Relaxed structures from a DFT study of interstitial Cr in Si2ON2 (Cmc21)

They can include metastable forms and reference structures, such as a clean host or a free molecule. Learned potentials proposed many of the starting structures, and made any amorphous part.

A periodic cell (CrN32O16Si32, charge +3, net moment 3 μB), relaxed in DD-RSH-CAM with forces of up to 0.19 eV/Å left:
81
Lattice="8.8846 -5.5009 0 -8.8846 -5.5009 0 0 -5.5009 -9.712" pbc="T T T"
Si -2.821 -12.941 -9.701
Si 2.857 -7.441 -9.703
O 0.022 -15.439 -9.488
O 4.46 -12.683 -9.523
O 0.015 -9.936 -9.488
O -4.424 -12.644 -9.163
N -2.433 -14.453 -8.968
N 2.491 -14.442 -8.962
N -6.906 -11.678 -8.952
N -1.941 -11.677 -8.952
N 2.017 -11.691 -8.958
N 6.903 -11.691 -8.957
N 2.47 -8.951 -8.967
N -2.455 -8.941 -8.963
Si 1.672 -11.879 -7.303
Si -1.433 -11.77 -7.329
Si -5.989 -9.127 -7.312
Si -2.86 -9.126 -7.313
Si 2.793 -9.108 -7.328
Si 6.127 -9.107 -7.329
Si -1.636 -6.378 -7.302
Si 1.469 -6.269 -7.329
O 0.091 -12.126 -7.051
O -4.425 -9.661 -7.125
O 4.46 -8.918 -7.102
O -0.054 -6.626 -7.054
Cr 4.461 -6.967 -7.038
N -2.47 -13.014 -6.601
N 2.507 -7.512 -6.601
N 2.076 -10.373 -6.514
N 6.845 -10.372 -6.515
N -6.926 -10.344 -6.524
N -1.923 -10.343 -6.525
N -6.306 -7.619 -6.537
N -2.543 -7.62 -6.536
O 4.461 -7.067 -5.076
Si -1.513 -10.175 -4.856
Si 1.55 -4.673 -4.855
Si 1.636 -10.224 -4.848
Si -5.982 -7.475 -4.848
Si -2.865 -7.474 -4.847
Si 2.798 -7.426 -4.85
Si 6.123 -7.425 -4.849
Si -1.599 -4.723 -4.848
O 0.066 -9.926 -4.694
O -0.03 -4.426 -4.693
O -4.424 -7.229 -4.588
N -1.931 -11.683 -4.094
N 2.027 -11.703 -4.097
N -6.435 -8.947 -4.083
N -2.412 -8.947 -4.084
N 2.528 -8.926 -4.124
N 6.394 -8.926 -4.125
N -1.99 -6.201 -4.096
N 1.968 -6.182 -4.095
Si -2.857 -9.106 -2.431
Si 2.888 -9.076 -2.428
Si -7.258 -6.341 -2.433
Si -1.591 -6.342 -2.431
Si 1.551 -6.342 -2.42
Si 7.369 -6.342 -2.418
Si -2.852 -3.574 -2.429
Si 2.893 -3.606 -2.43
O 0.055 -12.129 -2.227
O -4.424 -9.41 -2.237
O 4.46 -9.326 -2.238
O -0.019 -6.628 -2.227
N -1.932 -10.343 -1.679
N 2.001 -10.337 -1.683
N -6.321 -7.579 -1.654
N -2.528 -7.58 -1.652
N 2.467 -7.588 -1.68
N 6.452 -7.588 -1.68
N -1.966 -4.835 -1.683
N 1.968 -4.843 -1.678
Si 2.894 -7.448 -0.024
Si -7.293 -4.671 -0.031
Si -1.554 -4.671 -0.031
Si 1.574 -4.72 -0.027
Si 7.347 -4.721 -0.027
Si -2.858 -1.946 -0.023

A periodic cell (CrN32O16Si32, charge +2, net moment 4 μB), relaxed in DD-RSH-CAM with forces of up to 0.17 eV/Å left:
81
Lattice="8.8846 -5.5009 0 -8.8846 -5.5009 0 0 -5.5009 -9.712" pbc="T T T"
O -0.01 -15.235 -9.542
Cr -0.01 -12.668 -9.465
O -4.503 -12.635 -9.487
O 4.484 -12.635 -9.488
O -0.01 -10.014 -9.512
N -1.959 -11.725 -9.006
N 1.938 -11.725 -9.004
N 6.955 -11.667 -8.951
N -2.478 -14.412 -8.946
N 2.458 -14.413 -8.948
N -6.975 -11.666 -8.95
N -2.457 -8.919 -8.944
N 2.436 -8.92 -8.946
O -0.01 -12.215 -7.416
Si -1.642 -11.83 -7.285
Si 1.623 -11.831 -7.283
Si -6.009 -9.084 -7.276
Si -2.859 -9.06 -7.28
Si 2.839 -9.059 -7.282
Si 5.99 -9.085 -7.274
Si -1.576 -6.312 -7.273
Si 1.556 -6.313 -7.272
O -4.432 -9.336 -7.088
O 4.412 -9.336 -7.089
O -0.01 -6.564 -7.046
N -2.484 -13.081 -6.517
N 2.465 -13.082 -6.516
N -6.904 -10.327 -6.512
N -1.955 -10.34 -6.537
N 1.936 -10.339 -6.538
N 6.885 -10.327 -6.511
N -2.455 -7.579 -6.518
N 2.436 -7.58 -6.517
Si -1.586 -10.191 -4.852
Si 1.566 -10.193 -4.853
Si -2.852 -7.432 -4.855
Si 2.832 -7.431 -4.854
Si -1.58 -4.671 -4.85
Si 1.56 -4.671 -4.852
Si -6 -7.43 -4.845
Si 5.981 -7.43 -4.846
O -0.01 -9.943 -4.661
O -4.426 -7.152 -4.651
O 4.407 -7.152 -4.651
O -0.01 -4.379 -4.652
N -1.999 -11.681 -4.098
N 1.979 -11.681 -4.096
N -6.409 -8.929 -4.098
N -2.469 -8.932 -4.097
N 2.448 -8.932 -4.099
N 6.389 -8.929 -4.097
N -1.922 -6.192 -4.078
N 1.902 -6.191 -4.077
Si -2.88 -9.093 -2.443
Si 2.86 -9.092 -2.445
Si -7.322 -6.327 -2.438
Si -1.599 -6.324 -2.412
Si 1.58 -6.325 -2.411
Si 7.303 -6.326 -2.439
Si -2.886 -3.563 -2.438
Si 2.866 -3.563 -2.439
O -0.01 -12.079 -2.23
O -4.451 -9.333 -2.208
O 4.43 -9.333 -2.209
O -0.01 -6.651 -1.95
N -1.985 -10.333 -1.666
N 1.966 -10.333 -1.667
N -6.446 -7.585 -1.663
N -2.48 -7.593 -1.659
N 2.46 -7.594 -1.656
N 6.427 -7.584 -1.664
N -1.989 -4.824 -1.674
N 1.97 -4.824 -1.675
Si -2.967 -7.454 -0.024
Si 2.948 -7.453 -0.023
Si -7.317 -4.674 -0.013
Si -1.608 -4.651 -0.025
Si 1.588 -4.652 -0.026
Si 7.297 -4.673 -0.012
Si -2.826 -1.916 -0.005
Si 2.806 -1.916 -0.004

A periodic cell (CrN32O16Si32, charge +1, net moment 5 μB), relaxed in DD-RSH-CAM:
81
Lattice="8.8846 -5.5009 0 -8.8846 -5.5009 0 0 -5.5009 -9.712" pbc="T T T"
Cr -0.01 -13.059 -9.648
O -0.01 -15.346 -9.532
O -4.469 -12.642 -9.497
O 4.45 -12.642 -9.497
O -0.01 -9.916 -9.518
N -1.945 -11.703 -8.964
N 1.925 -11.703 -8.964
N -2.47 -14.422 -8.949
N 2.45 -14.422 -8.949
N -6.939 -11.682 -8.948
N 6.919 -11.681 -8.949
N -2.478 -8.931 -8.948
N 2.459 -8.931 -8.948
Si -1.598 -11.811 -7.265
Si 1.578 -11.811 -7.265
Si -6.026 -9.07 -7.278
Si -2.878 -9.062 -7.283
Si 2.858 -9.062 -7.283
Si 6.006 -9.07 -7.278
Si -1.582 -6.318 -7.277
Si 1.562 -6.319 -7.278
O -0.01 -12.086 -7.094
O -4.453 -9.329 -7.086
O 4.433 -9.329 -7.087
O -0.01 -6.578 -7.068
N -2.476 -13.074 -6.521
N 2.456 -13.074 -6.52
N -6.917 -10.324 -6.521
N -1.996 -10.322 -6.52
N 1.976 -10.323 -6.52
N 6.897 -10.324 -6.521
N -2.471 -7.574 -6.519
N 2.451 -7.574 -6.519
Si -1.586 -10.179 -4.855
Si 1.567 -10.179 -4.855
Si -6.021 -7.428 -4.854
Si -2.873 -7.43 -4.858
Si 2.853 -7.43 -4.858
Si 6.002 -7.428 -4.854
Si -1.584 -4.672 -4.859
Si 1.565 -4.672 -4.859
O -0.01 -9.921 -4.663
O -4.446 -7.165 -4.651
O 4.427 -7.165 -4.651
O -0.01 -4.41 -4.651
N -1.994 -11.672 -4.095
N 1.974 -11.672 -4.095
N -6.43 -8.921 -4.093
N -2.466 -8.92 -4.088
N 2.446 -8.92 -4.088
N 6.411 -8.921 -4.093
N -1.981 -6.171 -4.094
N 1.961 -6.172 -4.094
Si -2.878 -9.075 -2.434
Si 2.858 -9.075 -2.434
Si -7.32 -6.324 -2.438
Si -1.598 -6.31 -2.438
Si 1.578 -6.31 -2.438
Si 7.3 -6.324 -2.437
Si -2.878 -3.563 -2.435
Si 2.858 -3.563 -2.435
O -0.01 -12.074 -2.225
O -4.452 -9.325 -2.22
O 4.432 -9.325 -2.219
O -0.01 -6.602 -2.169
N -1.996 -10.333 -1.665
N 1.976 -10.334 -1.665
N -6.44 -7.579 -1.661
N -2.465 -7.58 -1.658
N 2.445 -7.579 -1.658
N 6.42 -7.58 -1.661
N -1.995 -4.825 -1.665
N 1.975 -4.825 -1.666
Si -2.913 -7.434 -0.007
Si 2.893 -7.434 -0.007
Si -7.3 -4.697 -0.009
Si -1.589 -4.667 -0.01
Si 1.569 -4.668 -0.01
Si 7.28 -4.697 -0.009
Si -2.86 -1.932 -0.003
Si 2.841 -1.932 -0.003

A periodic cell (CrN32O16Si32, net moment 4 μB), relaxed in DD-RSH-CAM:
81
Lattice="8.8846 -5.5009 0 -8.8846 -5.5009 0 0 -5.5009 -9.712" pbc="T T T"
O 0.003 -15.311 -9.551
O -0.003 -9.916 -9.555
O -4.468 -12.651 -9.516
O 4.461 -12.641 -9.514
Cr -0.016 -12.703 -9.358
N -2.465 -14.426 -8.969
N 2.474 -14.435 -8.959
N -6.941 -11.688 -8.964
N -1.922 -11.717 -9.002
N 1.9 -11.729 -8.978
N 6.94 -11.682 -8.969
N -2.473 -8.938 -8.968
N 2.47 -8.944 -8.959
Si -6.008 -9.067 -7.284
Si -2.841 -9.107 -7.292
Si 2.855 -9.1 -7.286
Si 6.024 -9.054 -7.291
Si -1.576 -6.326 -7.293
Si 1.576 -6.328 -7.288
Si -1.288 -11.891 -7.196
Si 1.329 -11.884 -7.18
O -4.43 -9.337 -7.093
O 4.444 -9.317 -7.097
O 0 -6.571 -7.081
N -1.908 -10.34 -6.565
N 1.94 -10.341 -6.552
N -2.408 -13.084 -6.545
N 2.431 -13.091 -6.54
N -6.888 -10.341 -6.53
N 6.894 -10.336 -6.537
N -2.452 -7.592 -6.544
N 2.451 -7.593 -6.536
O 0.02 -11.987 -6.147
Si -1.534 -10.19 -4.889
Si 1.551 -10.191 -4.88
Si -6.027 -7.433 -4.885
Si -2.865 -7.45 -4.884
Si 2.873 -7.448 -4.879
Si 6.038 -7.425 -4.894
Si -1.577 -4.683 -4.877
Si 1.58 -4.686 -4.872
O -4.442 -7.189 -4.695
O 4.451 -7.181 -4.705
O 0.002 -4.443 -4.67
O 0.008 -9.834 -4.564
N -2.003 -11.661 -4.1
N 2.016 -11.664 -4.093
N -6.43 -8.927 -4.102
N -2.46 -8.937 -4.12
N 2.471 -8.935 -4.111
N 6.431 -8.922 -4.11
N -1.973 -6.185 -4.109
N 1.978 -6.188 -4.1
Si -2.868 -9.081 -2.465
Si 2.87 -9.082 -2.455
Si -7.304 -6.323 -2.453
Si 7.308 -6.318 -2.457
Si -2.863 -3.562 -2.456
Si -1.594 -6.322 -2.448
Si 1.59 -6.327 -2.441
Si 2.865 -3.571 -2.448
O 0.002 -12.07 -2.247
O -4.444 -9.332 -2.245
O 4.447 -9.324 -2.239
O -0.002 -6.608 -2.136
N -1.985 -10.331 -1.678
N 1.993 -10.338 -1.672
N -6.439 -7.59 -1.671
N -2.468 -7.588 -1.678
N 2.457 -7.594 -1.664
N 6.434 -7.58 -1.677
N -1.986 -4.827 -1.69
N 1.992 -4.838 -1.675
Si -2.904 -7.43 -0.016
Si 2.898 -7.436 -0.003
Si -7.296 -4.689 -0.019
Si -1.592 -4.68 -0.025
Si 1.583 -4.683 -0.013
Si 7.3 -4.685 -0.025
Si -2.848 -1.935 -0.017
Si 2.842 -1.943 -0.013

A periodic cell (CrN32O16Si32, charge -1, net moment 5 μB), relaxed in DD-RSH-CAM with forces of up to 0.14 eV/Å left:
81
Lattice="8.8846 -5.5009 0 -8.8846 -5.5009 0 0 -5.5009 -9.712" pbc="T T T"
O 0.003 -15.34 -9.555
O 0.003 -9.911 -9.568
O -4.47 -12.669 -9.535
O 4.475 -12.668 -9.534
Cr 0.002 -13.064 -9.177
N -2.472 -14.425 -8.971
N 2.477 -14.425 -8.97
N -6.931 -11.684 -8.97
N -1.966 -11.691 -8.984
N 1.971 -11.691 -8.985
N 6.936 -11.683 -8.97
N -2.45 -8.939 -8.965
N 2.455 -8.939 -8.965
Si -2.832 -9.113 -7.295
Si 2.836 -9.113 -7.295
Si -6.014 -9.037 -7.29
Si 6.019 -9.037 -7.29
Si -1.579 -6.322 -7.295
Si 1.583 -6.322 -7.295
Si -1.206 -11.887 -7.161
Si 1.21 -11.888 -7.161
O -4.431 -9.312 -7.1
O 4.435 -9.31 -7.1
O 0.002 -6.556 -7.093
N -1.892 -10.33 -6.554
N 1.897 -10.332 -6.553
N -2.389 -13.077 -6.537
N 2.394 -13.078 -6.537
N -6.881 -10.332 -6.544
N 6.886 -10.331 -6.544
N -2.449 -7.59 -6.546
N 2.452 -7.59 -6.546
O 0.002 -11.953 -5.946
Si -1.521 -10.188 -4.883
Si 1.526 -10.189 -4.883
Si 2.88 -7.451 -4.889
Si -6.045 -7.423 -4.896
Si -2.874 -7.45 -4.889
Si 6.05 -7.423 -4.896
Si -1.581 -4.684 -4.884
Si 1.586 -4.684 -4.884
O -4.454 -7.192 -4.713
O 4.46 -7.193 -4.713
O 0.003 -4.458 -4.691
O 0.003 -9.777 -4.506
N 2.023 -11.65 -4.087
N -2.019 -11.65 -4.087
N -6.44 -8.918 -4.108
N -2.472 -8.935 -4.122
N 2.476 -8.936 -4.121
N 6.446 -8.918 -4.108
N -1.998 -6.177 -4.117
N 2.004 -6.178 -4.117
Si -2.875 -9.069 -2.466
Si 2.879 -9.07 -2.466
Si -7.3 -6.313 -2.455
Si -1.586 -6.324 -2.458
Si 1.591 -6.324 -2.458
Si 7.305 -6.313 -2.454
Si -2.847 -3.569 -2.454
Si 2.852 -3.569 -2.454
O -4.453 -9.326 -2.254
O 4.458 -9.326 -2.254
O 0.002 -12.053 -2.249
O 0.002 -6.602 -2.246
N -1.997 -10.327 -1.677
N 2.001 -10.328 -1.677
N -6.443 -7.584 -1.678
N -2.472 -7.582 -1.685
N 2.476 -7.582 -1.685
N 6.448 -7.584 -1.678
N -1.975 -4.831 -1.693
N 1.98 -4.832 -1.693
Si -2.888 -7.403 -0.011
Si 2.893 -7.403 -0.012
Si -7.28 -4.686 -0.025
Si -1.578 -4.711 -0.016
Si 1.583 -4.711 -0.015
Si 7.285 -4.687 -0.025
Si -2.837 -1.951 -0.018
Si 2.842 -1.951 -0.018

A periodic cell (CrN32O16Si32, charge -3, net moment 1 μB), relaxed in DD-RSH-CAM with forces of up to 0.12 eV/Å left:
81
Lattice="8.8846 -5.5009 0 -8.8846 -5.5009 0 0 -5.5009 -9.712" pbc="T T T"
Si -2.901 -12.9 -9.71
Si 2.902 -12.9 -9.705
Si -2.8 -7.508 -9.705
Si 2.802 -7.51 -9.704
O 0.002 -15.391 -9.566
O -4.499 -12.737 -9.526
O 4.501 -12.738 -9.52
Cr -0.006 -12.159 -9.158
N -2.467 -14.433 -8.967
N 2.47 -14.434 -8.963
N -6.921 -11.691 -8.955
N -2.039 -11.658 -8.989
N 2.038 -11.658 -8.979
N 6.924 -11.69 -8.957
N -2.383 -8.978 -8.953
N 2.388 -8.98 -8.952
Si -2.821 -9.149 -7.323
Si 2.827 -9.148 -7.321
Si -6.015 -9.049 -7.292
Si 6.021 -9.049 -7.295
Si -1.584 -6.346 -7.292
Si 1.587 -6.346 -7.29
Si -1.22 -11.875 -7.235
Si 1.232 -11.875 -7.227
O -4.429 -9.333 -7.117
O 4.435 -9.329 -7.115
O 0.001 -6.565 -7.074
N -2.396 -13.098 -6.536
N 2.409 -13.097 -6.531
N -6.869 -10.358 -6.529
N -1.933 -10.355 -6.522
N 1.944 -10.356 -6.517
N 6.874 -10.357 -6.531
N -2.446 -7.619 -6.537
N 2.449 -7.619 -6.535
O 0.003 -11.985 -6.031
Si -1.53 -10.23 -4.877
Si 1.54 -10.228 -4.873
Si -6.049 -7.452 -4.895
Si -2.871 -7.485 -4.883
Si 2.877 -7.484 -4.881
Si 6.057 -7.45 -4.899
Si -1.585 -4.715 -4.873
Si 1.59 -4.716 -4.87
O -4.452 -7.221 -4.696
O 4.459 -7.22 -4.702
O 0.002 -4.495 -4.694
O 0.004 -9.834 -4.515
N -2.025 -11.68 -4.068
N 2.033 -11.681 -4.065
N -2.473 -8.968 -4.105
N 2.481 -8.966 -4.102
N -6.445 -8.945 -4.1
N 6.45 -8.944 -4.102
N -1.991 -6.216 -4.109
N 1.995 -6.217 -4.106
Si -2.901 -9.092 -2.449
Si 2.906 -9.09 -2.445
Si 1.583 -6.35 -2.429
Si -7.294 -6.329 -2.431
Si -1.583 -6.349 -2.433
Si 7.299 -6.329 -2.433
Si -2.805 -3.608 -2.428
Si 2.81 -3.61 -2.426
O 0.002 -12.02 -2.254
O -4.481 -9.362 -2.255
O 4.486 -9.361 -2.253
O -0.001 -6.729 -2.234
N -2.017 -10.344 -1.661
N 2.021 -10.344 -1.659
N -6.45 -7.607 -1.668
N -2.504 -7.6 -1.684
N 2.505 -7.599 -1.678
N 6.452 -7.605 -1.669
N -1.902 -4.851 -1.706
N 1.911 -4.854 -1.703
O 0.004 -3.521 -0.287
Si -7.289 -4.689 -0.007
Si 7.293 -4.689 -0.009
Si -1.23 -4.638 -0.033
Si 1.234 -4.643 -0.033

A periodic cell (CrN32O16Si32, charge -4, net moment 2 μB), relaxed in DD-RSH-CAM with forces of up to 0.12 eV/Å left:
81
Lattice="8.8846 -5.5009 0 -8.8846 -5.5009 0 0 -5.5009 -9.712" pbc="T T T"
Si -2.798 -7.516 -9.703
Si 2.802 -7.516 -9.703
O 0.002 -15.413 -9.563
O -4.5 -12.74 -9.545
O 4.504 -12.743 -9.541
N -2.046 -11.614 -9.092
N 2.051 -11.617 -9.079
N -2.48 -14.416 -8.972
N 2.485 -14.419 -8.971
Cr -0.001 -12.153 -9.006
N -6.914 -11.686 -8.958
N 6.918 -11.684 -8.959
N -2.372 -8.978 -8.957
N 2.378 -8.979 -8.956
Si -2.805 -9.176 -7.329
Si 2.812 -9.173 -7.328
Si -6.001 -9.04 -7.298
Si 6.009 -9.036 -7.299
Si -1.587 -6.345 -7.297
Si 1.59 -6.346 -7.296
Si -1.194 -11.935 -7.116
Si 1.212 -11.933 -7.125
O -4.418 -9.353 -7.125
O 4.425 -9.345 -7.124
O 0.001 -6.568 -7.078
N -2.462 -13.095 -6.494
N 2.473 -13.096 -6.497
N -1.944 -10.378 -6.492
N 1.955 -10.379 -6.492
N -6.872 -10.349 -6.543
N 6.876 -10.348 -6.544
N -2.449 -7.626 -6.544
N 2.451 -7.626 -6.542
O 0.01 -11.969 -5.866
Si -1.525 -10.236 -4.862
Si 1.53 -10.239 -4.863
Si -6.016 -7.451 -4.867
Si -2.855 -7.489 -4.886
Si 2.859 -7.489 -4.884
Si 6.02 -7.449 -4.867
Si -1.587 -4.704 -4.884
Si 1.591 -4.705 -4.883
O 4.431 -7.213 -4.65
O 0.002 -4.477 -4.706
O -4.427 -7.215 -4.649
O 0.003 -9.807 -4.484
N -2.471 -8.971 -4.105
N 2.475 -8.972 -4.105
N -6.432 -8.945 -4.103
N 6.434 -8.944 -4.104
N -1.991 -6.206 -4.138
N 1.995 -6.207 -4.135
N -2.043 -11.679 -4.046
N 2.049 -11.68 -4.045
Si -2.901 -9.09 -2.452
Si 2.903 -9.09 -2.451
Si -1.568 -6.35 -2.461
Si 1.57 -6.351 -2.459
O 0.001 -6.766 -2.393
Si -7.292 -6.329 -2.42
Si 7.296 -6.327 -2.42
Si -2.804 -3.613 -2.431
Si 2.807 -3.615 -2.43
O 0.002 -12.018 -2.248
O -4.481 -9.372 -2.25
O 4.484 -9.37 -2.248
N -1.872 -4.84 -1.755
N -2.015 -10.338 -1.656
N 2.019 -10.34 -1.655
N -6.446 -7.609 -1.67
N -2.506 -7.595 -1.713
N 2.507 -7.596 -1.708
N 6.448 -7.607 -1.671
N 1.878 -4.843 -1.75
O 0.003 -3.49 -0.299
Si -1.206 -4.657 -0.067
Si 1.208 -4.658 -0.063
Si -2.894 -7.37 -0.024
Si 2.897 -7.372 -0.02
Si -7.285 -4.676 0
Si 7.289 -4.674 -0.001

A periodic cell (CrN32O16Si32, charge +4), relaxed in DD-RSH-CAM with forces of up to 0.14 eV/Å left:
81
Lattice="8.8846 -5.5009 0 -8.8846 -5.5009 0 0 -5.5009 -9.712" pbc="T T T"
Si -2.803 -12.953 -9.7
Si 2.841 -7.452 -9.701
O 0.037 -15.452 -9.475
O 4.46 -12.662 -9.522
O 0.001 -9.947 -9.476
O -4.423 -12.668 -9.092
N -2.419 -14.46 -8.971
N 2.5 -14.435 -8.962
N 1.997 -11.697 -8.952
N 6.922 -11.696 -8.952
N 2.457 -8.959 -8.972
N -2.464 -8.935 -8.962
N -6.868 -11.661 -8.943
N -1.975 -11.661 -8.944
Si 1.641 -11.896 -7.299
Si -1.448 -11.741 -7.336
Si -5.984 -9.114 -7.312
Si -2.865 -9.114 -7.312
Si 2.793 -9.145 -7.345
Si 6.129 -9.145 -7.345
Si -1.605 -6.395 -7.299
Si 1.484 -6.241 -7.336
O -4.425 -9.665 -7.135
O 4.461 -8.915 -7.111
Cr 4.459 -6.983 -7.105
O 0.051 -12.17 -7.043
O -0.015 -6.67 -7.047
N -2.57 -13.008 -6.617
N 2.607 -7.507 -6.616
N 2.046 -10.374 -6.517
N 6.875 -10.374 -6.517
N -6.917 -10.337 -6.521
N -1.934 -10.337 -6.521
N -6.318 -7.618 -6.532
N -2.531 -7.618 -6.532
O 4.461 -7.037 -5.129
Si -1.513 -10.164 -4.849
Si 1.63 -10.222 -4.841
Si -5.983 -7.469 -4.845
Si -2.866 -7.469 -4.844
Si 2.814 -7.419 -4.83
Si 6.107 -7.419 -4.83
Si -1.594 -4.721 -4.841
Si 1.549 -4.664 -4.848
O 0.064 -9.918 -4.686
O -0.028 -4.417 -4.684
O -4.424 -7.223 -4.604
N -1.928 -11.684 -4.101
N 2.028 -11.696 -4.094
N -6.427 -8.945 -4.08
N -2.421 -8.945 -4.08
N 2.541 -8.924 -4.133
N 6.38 -8.923 -4.133
N -1.993 -6.195 -4.094
N 1.965 -6.183 -4.101
Si -2.859 -9.11 -2.426
Si 2.891 -9.075 -2.428
Si -7.256 -6.34 -2.432
Si -1.592 -6.34 -2.433
Si 1.544 -6.345 -2.417
Si 7.377 -6.344 -2.417
Si -2.855 -3.573 -2.428
Si 2.896 -3.609 -2.426
O 0.06 -12.135 -2.222
O -4.424 -9.419 -2.223
O 4.46 -9.323 -2.241
O -0.024 -6.634 -2.223
N -1.921 -10.343 -1.679
N 2.004 -10.335 -1.687
N 2.47 -7.587 -1.683
N 6.45 -7.586 -1.684
N -1.967 -4.834 -1.687
N 1.958 -4.842 -1.679
N -6.311 -7.575 -1.647
N -2.537 -7.575 -1.647
Si 2.895 -7.438 -0.024
Si -7.281 -4.655 -0.039
Si -1.566 -4.654 -0.039
Si 1.555 -4.732 -0.031
Si 7.366 -4.733 -0.031
Si -2.86 -1.937 -0.024

A periodic cell (CrN32O16Si32, charge +4, net moment 4 μB), relaxed in DD-RSH-CAM with forces of up to 0.12 eV/Å left:
81
Lattice="8.8846 -5.5009 0 -8.8846 -5.5009 0 0 -5.5009 -9.712" pbc="T T T"
Si -2.818 -12.946 -9.696
Si 2.866 -7.448 -9.699
Si 2.901 -12.943 -9.641
O 4.457 -12.662 -9.621
O 0.026 -15.435 -9.497
O 0.008 -9.932 -9.511
O -4.422 -12.65 -9.151
N -2.429 -14.453 -8.966
N 2.49 -14.446 -8.956
N -6.902 -11.685 -8.951
N -1.94 -11.675 -8.954
N 6.898 -11.687 -8.953
N 2.474 -8.959 -8.97
N -2.472 -8.937 -8.965
N 1.996 -11.693 -8.946
Si 1.651 -11.879 -7.28
Si -1.44 -11.769 -7.328
Si -5.989 -9.132 -7.293
Si -2.864 -9.122 -7.309
Si 2.802 -9.114 -7.33
Si 6.13 -9.113 -7.327
Si -1.636 -6.379 -7.297
Si 1.46 -6.28 -7.329
O -4.43 -9.646 -7.126
O 4.462 -8.933 -7.097
O -0.057 -6.642 -7.053
O 0.079 -12.139 -7.039
Cr 4.466 -6.975 -7.042
N -2.473 -13.014 -6.602
N 2.503 -7.517 -6.603
N 2.065 -10.371 -6.517
N 6.859 -10.371 -6.512
N -6.931 -10.35 -6.527
N -1.927 -10.341 -6.528
N -6.308 -7.619 -6.537
N -2.549 -7.618 -6.538
O 4.463 -7.077 -5.071
Si -1.518 -10.171 -4.859
Si 1.62 -10.226 -4.859
Si 2.81 -7.429 -4.866
Si 6.131 -7.426 -4.85
Si 1.553 -4.662 -4.864
Si -5.976 -7.466 -4.848
Si -2.864 -7.475 -4.849
Si -1.593 -4.728 -4.848
O 0.062 -9.921 -4.686
O -0.022 -4.446 -4.667
O -4.422 -7.229 -4.584
N -1.929 -11.68 -4.098
N 2.037 -11.691 -4.093
N -6.434 -8.941 -4.085
N -2.414 -8.945 -4.084
N 2.53 -8.929 -4.132
N 6.402 -8.928 -4.127
N -1.987 -6.205 -4.093
N 1.982 -6.184 -4.094
Si 2.919 -9.161 -2.48
Si 1.49 -6.265 -2.462
Si -2.855 -9.11 -2.433
Si -7.259 -6.351 -2.437
Si -1.616 -6.349 -2.429
Si 7.379 -6.329 -2.425
Si -2.815 -3.559 -2.435
Si 2.909 -3.594 -2.438
O 0.063 -12.117 -2.225
O -4.422 -9.423 -2.241
O 4.474 -9.235 -2.229
O -0.027 -6.653 -2.202
N -1.926 -10.339 -1.678
N 2.007 -10.328 -1.676
N -6.31 -7.574 -1.653
N 2.417 -7.61 -1.668
N 6.484 -7.584 -1.683
N -1.976 -4.842 -1.684
N 1.985 -4.85 -1.674
N -2.538 -7.583 -1.65
Si -7.297 -4.688 -0.014
Si -1.566 -4.669 -0.03
Si 1.565 -4.712 -0.019
Si 7.346 -4.719 -0.025
Si -2.837 -1.942 -0.035

A periodic cell (CrN32O16Si32, charge -4), relaxed in DD-RSH-CAM with forces of up to 0.11 eV/Å left:
81
Lattice="8.8846 -5.5009 0 -8.8846 -5.5009 0 0 -5.5009 -9.712" pbc="T T T"
Si -7.305 -10.155 -9.689
Si 7.289 -10.157 -9.689
O -4.489 -12.643 -9.556
O 4.474 -12.645 -9.557
O -0.007 -9.999 -9.552
O -0.008 -15.283 -9.484
N -2.518 -14.397 -8.965
N 2.501 -14.395 -8.965
N -6.967 -11.648 -8.982
N 6.952 -11.649 -8.982
N -2.429 -8.89 -8.965
N 2.415 -8.889 -8.964
N -2.032 -11.651 -8.949
N 2.02 -11.65 -8.949
O -0.008 -7.514 -7.648
Si -1.602 -11.808 -7.297
Si 1.588 -11.807 -7.298
Si -5.977 -9.088 -7.272
Si 5.962 -9.089 -7.273
Si -2.783 -8.975 -7.285
Si 2.768 -8.974 -7.284
Si -1.208 -6.358 -7.285
Si 1.191 -6.357 -7.285
O -0.007 -12.098 -7.151
O -4.366 -9.202 -7.132
O 4.351 -9.199 -7.127
Cr -0.008 -4.505 -6.766
N -2.482 -13.049 -6.538
N 2.469 -13.047 -6.539
N -6.739 -10.341 -6.524
N -1.963 -10.306 -6.532
N 1.948 -10.305 -6.532
N 6.722 -10.344 -6.525
N -2.365 -7.53 -6.51
N 2.349 -7.528 -6.511
Si -1.594 -10.149 -4.866
Si 1.58 -10.148 -4.865
Si -6.038 -7.458 -4.867
Si 6.024 -7.458 -4.866
Si -2.836 -7.354 -4.895
Si 2.822 -7.354 -4.896
Si -1.222 -4.67 -4.875
Si 1.208 -4.669 -4.875
O -4.447 -7.193 -4.69
O 4.433 -7.191 -4.692
O -0.007 -9.93 -4.644
N -2.021 -11.636 -4.102
N 2.007 -11.636 -4.103
N -6.528 -8.895 -4.107
N -2.459 -8.886 -4.105
N 2.445 -8.885 -4.105
N 6.512 -8.896 -4.107
N -1.97 -6.148 -4.09
N 1.956 -6.148 -4.09
O -0.006 -4.593 -3.623
Si -2.883 -9.012 -2.45
Si -1.533 -6.263 -2.463
Si 1.516 -6.261 -2.464
Si -2.825 -3.543 -2.486
Si 2.809 -3.542 -2.486
Si 2.868 -9.011 -2.449
Si -7.303 -6.273 -2.443
Si 7.288 -6.274 -2.442
O -0.007 -11.994 -2.269
O -4.471 -9.27 -2.284
O 4.455 -9.27 -2.284
O -0.008 -6.69 -2.083
N -2.001 -10.278 -1.67
N 1.985 -10.278 -1.67
N -6.456 -7.551 -1.679
N 6.442 -7.552 -1.679
N -2.482 -7.528 -1.678
N 2.466 -7.527 -1.679
N -2.03 -4.815 -1.646
N 2.014 -4.814 -1.646
Si -2.908 -7.41 -0.022
Si 2.893 -7.41 -0.024
Si -1.596 -4.669 -0.012
Si 1.582 -4.668 -0.012
Si -2.811 -1.883 -0.004
Si 2.796 -1.882 -0.003
